Calculated properties

Compound & Space group & Method & Result & experiment \\
\hline
B2 cobalt aluminide & Pm-3m & SevenNet-l3i5 (machine-learned potential) & longitudinal wave speed c$_L$ in a polycrystal 6.975 km s⁻¹; aggregate shear-wave velocity V$_S$ 3.759 km s⁻¹; Debye temperature (elastic) 551.5 K & Debye temperature 630 K (calorimetric, adiabatic low-temperature calorimetry) \\
Mg4SnZnO6 & P2/m & DFT (PBEsol) & conduction-band effective mass 0.53 mₑ & - \\